First-principles data

- tantalum iron silicide (Ta₂₇Fe₂₄Si) in R3̄m, no. 166: r2SCAN atomic volume 14.7 Å^3/atom
- La12ZrPd12Sn11 in Amm2: r2SCAN atomic volume 24.2 Å^3/atom
- NaBa₂Sr₂SiS₄ in P4̄, no. 81: r2SCAN atomic volume 29.4 Å^3/atom
- TaGa3 in I4/mmm: r²SCAN+rVV10 atomic volume 15.4 Å^3/atom; vs measured: volume 16.05 Å³/atom (diffraction)
- NbS₂I₂ in C2/m, no. 12: r²SCAN+D4 atomic volume 29.5 Å^3/atom
- cesium actinium telluride (CsAcTe₂) in P6₃/mmc, no. 194: r²SCAN+rVV10 atomic volume 45.6 Å^3/atom
- orthorhombic PbHfO₃ in Pbam, no. 55: r2SCAN atomic volume 14.1 Å^3/atom; vs measured: volume 13.97 Å³/atom (diffraction)
- Si4SeS7 in C2: r2SCAN atomic volume 24.6 Å^3/atom